DFT results

Formula	Symmetry	Case	experimental value	Method	Remark	Result
Mg2Sc6O	Fm-3m, #225	-	-	r2SCAN-L	-	DOS near E_F (about ±0.4 eV) 1.079 states/eV per atom
ordered Mg0.75Cd0.25B2	P6/mmm, #191	-	-	RPA@r2SCAN	-	heat of formation -0.01 eV per atom
Rb2ReBr6	Fm-3m, #225	-	-	DFT (LDA)	not the ground state; doubtful: it includes the strain energy of another functional's geometry	heat of formation -1.24 eV per atom
delafossite silver indium oxide	-	-	-	DFT-PBEsol	-	elastic stiffness constant C44 11.48 GPa; ν_H 0.382
CaSn2Bi2 (001) surface	Cmcm, #63	4.6 Å slab	-	DFT (r2SCAN)	-	WF 4.16 eV
MgCd3TeSe3	R3m, #160	-	-	HLE17	-	CBM effective mass 0.17 m0
V2GaSi3	Fdd2, #43	-	-	DFT (r2SCAN)	-	mass per unit volume 4.702 g cm⁻³; mean nearest-neighbour (NN) spacing 2.501 Å; a-axis lattice constant 4.981 Å; b 8.753 Å; c-axis lattice parameter 16.58 Å; mean bond length at the Ga site for 8-fold coordination 2.657 Å
Ag2Cu2TeO6	-	slab cut parallel to the (010) plane, ≈9-Å-thick layer with the outermost Cu substituted by Cr, indices in the ordered crystal's lattice basis	-	DFT-PBEsol	-	mean nearest-neighbour (NN) spacing 1.995 Å; thickness t measured between outermost atomic centres 7.219 Å; shortest interatomic distance between a substituted site and the remainder of the film 1.830 Å
InGa7TeSe7	P3m1, #156	antimony-for-selenium substitution (site 3 of 7), 1 out of 21	-	HSE06+D3(BJ)	-	theoretical largest eigenvalue gap in the neighborhood of the Fermi level 0.461 eV; theoretical occupied-unoccupied gap 0.000 eV; total spin magnetic moment of the cell 1 Bohr magnetons; largest local magnetic moment (spin contribution) 0.215 Bohr magnetons
Cr2Ag2SbS6 (010) surface	C2/m, #12	5.4 Å slab	-	DFT (LDA)	-	ionization energy 5.31 eV
layered lithium chromium oxide	R-3m, #166	nitrogen-for-oxygen substitution, 1 out of 14	-	DFT (r2SCAN)	not the ground state	total spin magnetic moment of the cell 20 Bohr magnetons; largest local magnetic moment (spin contribution) 2.860 Bohr magnetons
ScNbC2	P63/mmc, #194	-	-	HSE03	-	DOS near E_F (about ±0.2 eV) 0.149 states/eV per atom
SiGe	Imm2	neutral Si-on-Ge antisite (next to 3 Ge and 1 Si), 32-atom cell, Si-rich	-	optB86b-vdW	doubtful: it includes the strain energy of another functional's geometry	ΔE_f 0.03 eV
Ca3Ir4Sn4	I-43m	-	-	DFT-PBEsol	-	ν_H 0.385; longitudinal acoustic velocity (polycrystalline average) 4.074 km/s; S-wave velocity of the polycrystalline material 1.762 km/s; Debye characteristic temperature from elastic data 208.4 K
ordered GaP0.4Sb0.6 (010) surface	Imm2, #44	10.3 Å slab	-	hybrid DFT (HSE06)	-	mean nearest-neighbour (NN) spacing 2.459 Å; z_max − z_min of the slab's atomic positions 8.833 Å; shortest nearest-neighbor distance 2.350 Å
MnZrS3	P21/m, #11	-	-	DFT-PBEsol	-	heat of formation -1.15 eV per atom
CsLaTe2 (11-20) surface	R-3m, #166	9.4 Å slab	-	r2SCAN+D3(BJ)-ATM	-	electron affinity χ 2.39 eV
La8As3Se5	R-3m, #166	bromine-for-selenium substitution (site 1 of 3), 1 out of 10	-	hybrid DFT (HSE06)	-	substitution energy 1.43 eV
cubic boron arsenide	-	-	band gap = 1.82 eV (cubic (zinc blende), single crystal, 300 K, UV-visible absorption)	hybrid DFT (HSE06)	-	theoretical largest eigenvalue gap in the neighborhood of the Fermi level 1.859 eV; theoretical occupied-unoccupied gap 1.859 eV
ordered In0.75Ga0.25Te (11-20) surface	R-3m, #166	4.3 Å slab	-	DFT-PBEsol	-	ionization energy 5.12 eV
ScPd7P2	I4/mmm, #139	neutral palladium vacancy defect (4-fold site), 30-atom supercell	-	DFT (r2SCAN)	-	DOS near E_F (about ±0.4 eV) 0.369 states/eV per atom
Be3Zn2CdSe3Te3	P31m, #157	-	-	MS1	-	CBM effective mass 0.17 m0
NbMoN (100) surface	P4/nmm, #129	10.8 Å slab	-	HISS	-	theoretical bandgap 0.00 eV
Pd14BiPbAs4	Cmmm, #65	-	-	MACE-MPA-0 (machine-learned potential)	-	volume 17.4 Å3/atom
WMo2Al8	C2/m, #12	-	-	hybrid DFT (HSE06)	doubtful: it includes the strain energy of another functional's geometry	heat of formation -0.34 eV per atom
LaZnGa3 (001) surface	P21/m, #11	22.8 Å slab	-	DFT-PBEsol	-	theoretical bandgap 0.00 eV
Nb4VC2N3	Amm2	neutral Nb vacancy (site 2 of 4), 50-atom cell	-	hybrid DFT (HSE06)	-	DOS near E_F (about ±0.4 eV) 0.393 states/eV per atom
triiron silicide	P63/mmc, #194	-	Fe3Si (DO3 ordered, Fm-3m): ordered moment = 1.35 μB (for Fe, polarized neutron diffraction)	DFT (LDA)	-	DOS near E_F (about ±0.4 eV) 0.977 states/eV per atom; spin polarization near the Fermi level -14.46 %; largest local magnetic moment (spin contribution) 1.916 Bohr magnetons
rubidium hafnium chloride (0001) surface	R-3, #148	11.6 Å slab	-	DFT (r2SCAN)	-	electron affinity χ 2.62 eV
Ni2H	P-3m1, #164	neutral interstitial carbon, 27-atom supercell	-	hybrid DFT (HSE06)	-	DOS near E_F (about ±0.4 eV) 0.296 states/eV per atom; spin polarization near the Fermi level -28.15 %; total spin magnetic moment of the cell 7.19 Bohr magnetons; largest local magnetic moment (spin contribution) 0.726 Bohr magnetons
V3Cr3Ge2	R32, #155	-	-	PET-OMat-S (machine-learned potential)	-	heat of formation -0.27 eV per atom
ZrW2MoS8	Cm, #8	neutral interstitial lithium, 24-atom supercell, elemental reference states	-	rVV10	doubtful: the cells may differ in a second way, such as a distortion that only some of them made, so their differences needn't come from the stated change	ΔE_f -2.16 eV